## AgLi in P4/mmm, 1/1 SL
DFT-PBEsol results
average volume per atom: 15.0 Å3/atom
experiment: AgLi (Pm-3m): volume = 15.90 Å³/atom (diffraction)

## Rb2PtC2 in P-3m1, -1.5% biaxial strain in the (0001) plane
DFT-PBEsol results
lowest zone-center optical phonon frequency (negative if imaginary): 39.44 cm⁻¹
orientation-averaged phonon thermal conductivity at 300 K: 7.574 W m⁻¹ K⁻¹
lattice thermal conductivity perpendicular to the c axis at 300 K: 1.636 W m⁻¹ K⁻¹
phonon thermal conductivity along the c-axis at 300 K: 19.45 W m⁻¹ K⁻¹
average κ_L at 300 K (isotopically pure): 7.639 W m⁻¹ K⁻¹

## Ru₂SiTi in P4/mmm
DFT-PBEsol results
K_0: 264 GPa

## SrCaZnN2 in Cmcm
DFT-PBEsol results
electron band mass: 0.35 m0

## AlBN₂ in P4̄m2
PET-MAD-S 1.6 (machine-learned potential) results
average volume per atom: 8.0 Å3/atom

## AlGa₂N₃ in I4̄m2, (001) plane strained biaxially by -0.5%
GLLB-SC results
calculated electronic band gap: 3.99 eV
experiment: AlGa2N3 (alloy, P63mc): band gap = 4.09 eV (film, photoluminescence peak)

## Al₂CuNi in P4/mmm
DFT-PBEsol results
room-temperature resistivity: 5.9 micro-ohm cm

## hcp magnesium, (0001) plane strained biaxially by +1%
DFT-PBEsol results
remark: doubtful
average band velocity magnitude at E_F: 9.224 10⁵ m/s

## Nb₂Ti in P3̄m1
DFT-PBEsol results
elastic stiffness coefficient c13: 122.8 GPa
elastic stiffness coefficient c33: 232.9 GPa
elastic stiffness coefficient c44: 46.28 GPa
direction-averaged ω_p: 5.142 eV
in-plane Drude plasma frequency: 4.725 eV
ω_p ∥ c: 5.887 eV

## cubic cadmium telluride in F4̄3m, (001) plane strained biaxially by +1.5%
DFT-PBEsol results
lowest zone-center optical phonon frequency (negative if imaginary): 138.2 cm⁻¹
orientation-averaged phonon thermal conductivity at 300 K: 6.572 W m⁻¹ K⁻¹
lattice thermal conductivity perpendicular to the c axis at 300 K: 6.636 W m⁻¹ K⁻¹
phonon thermal conductivity along the c-axis at 300 K: 6.444 W m⁻¹ K⁻¹
average κ_L at 300 K (isotopically pure): 6.717 W m⁻¹ K⁻¹
experiment: unstrained CdTe (F-43m): thermal conductivity = 0.06 W/(cm K) (298 K, approximate value); unstrained CdTe (zincblende, F-43m): thermal conductivity = 0.06 W/(cm K)

## C₂SiTi in P4̄m2, (110) plane strained biaxially by -1%
DFT (LDA) results
ΔE vs. the undeformed cell: 1.740 meV atom⁻¹
⟨σ_∥⟩ (tension positive): -2.390 GPa

## metacinnabar (mercury sulfide), under an applied pressure of 2 GPa
DFT-PBEsol results
a: 5.829 Å
crystallographic density D_x: 7.802 g cm⁻³
nearest-neighbor distance averaged over all atoms: 2.524 Å
smallest first-neighbour distance of mercury: 2.524 Å
d_max from Hg to its first coordination shell: 2.524 Å
dilatation ΔV/V: -3.009 %
experiment: HgS (sphalerite, F-43m) at ambient pressure: a = 5.852 Å (298 K); HgS (β (black), F-43m) at ambient pressure: density = 7.73 g/cm³ (powder)

## hcp Re in P63/mmc, +1.5% biaxial strain in the (10-10) plane
DFT-PBEsol results
c-axis lattice parameter: 4.509 Å
crystallographic density D_x: 20.85 g cm⁻³
nearest-neighbor distance averaged over all atoms: 2.738 Å
smallest first-neighbour distance of rhenium: 2.738 Å
d_max from Re to its first coordination shell: 2.792 Å
lattice strain Δd/d_0 of the (101̄0) planes: -1.115 %
experiment: unstrained Re (hcp, P63/mmc): a = 2.76, c = 4.46 Å (298 K), density = 21.02 g/cm³ (293 K)

## SiSn₇ in P4̄3m
DFT-PBEsol results
average volume per atom: 32.8 Å3/atom

## MoNbTa in I4mm
DFT-PBEsol results
crystallographic density D_x: 12.25 g cm⁻³
nearest-neighbor distance averaged over all atoms: 2.754 Å
a: 3.205 Å
c-axis lattice parameter: 9.757 Å
average Nb-site bond length (14 nearest neighbors): 2.980 Å

## Hf2NbCN2 in P-3m1
PET-OMat-S (machine-learned potential) results
lowest zone-center optical phonon frequency (negative if imaginary): 106.0 cm⁻¹

## TiIn3N4 in Pm-3m
DFT (LDA) results
density of states within about 0.4 eV of the Fermi energy: 0.345 states/eV per atom
spin polarization near E_F: 33.57 %
G_VRH: 92.77 GPa
Young's modulus (Voigt–Reuss–Hill average): 241.3 GPa
largest local magnetic moment (spin contribution): 0.434 μ_B
polycrystalline Poisson's ratio ν (Hill average): 0.300

## hcp lutetium, uniaxially strained by +2% along [0001]
DFT-PBEsol results
room-temperature resistivity: 43.7 micro-ohm cm
experiment: unstrained Lu (P63/mmc): resistivity = 58.2 μΩ cm (polycrystal, 295 K, handbook value)

## CN₂NbTa₂ in P6̄m2
DFT-r2SCAN results
room-temperature resistivity: 23.7 micro-ohm cm

## B1 lithium chloride
DFT-HSE06 results
calculated E_g^dir: 7.947 eV
experiment: band gap = 9.4 eV (rock salt, mostly low-temperature values)

## NaCl-type strontium selenide
DFT-PBE results
harmonic average of the effective mass of holes over crystal directions: 0.423 m0

## rock-salt hafnium carbide
DFT-r2SCAN results
formation energy: -1.14 eV atom⁻¹
experiment: formation enthalpy = -226 kJ/mol, or -1.17 eV/atom (298 K)

## AlBGa₂N₄ in P4̄2m, (001) plane strained biaxially by +1.5%
PBEsol on HSE06 bands + SOC results
isotropic average of the electron mobility at T = 300 K: 968.8 cm2/V·s
directionally averaged electron mobility in the plane of the applied strain at T = 300 K: 967.2 cm2/V·s
300 K electron mobility, perpendicular to the plane of strain: 972.0 cm2/V·s
hole mobility μ_h at 300 K (averaged over directions): 65.28 cm2/V·s
mean μ_p within the strained plane at T = 300 K: 65.08 cm2/V·s
μ_h (300 K, perpendicular to the strained plane): 65.70 cm2/V·s

## anatase titanium dioxide in I4₁/amd, (110) plane strained biaxially by +4.5%, remaining dimensions unchanged
DFT-PBEsol results
nearest-neighbor distance averaged over all atoms: 1.987 Å
smallest first-neighbour distance of oxygen: 1.987 Å
d_max from O to its first coordination shell: 2.022 Å